First-principles data

Hf2Pt2Sr (space group I4/mmm) / LDA / atomic volume 22.2 A^3/atom
LaZnCd (space group P63/mmc) / PET-OMat-S (machine-learned potential) / atomic volume 25.5 A^3/atom
GePt5 (space group P-1) / HSE06 / atomic volume 15.2 A^3/atom
HgO (space group P63mc) / r2SCAN / atomic volume 17.4 A^3/atom; vs observed: HgO (Imm2): volume = 16.13 Å³/atom (diffraction)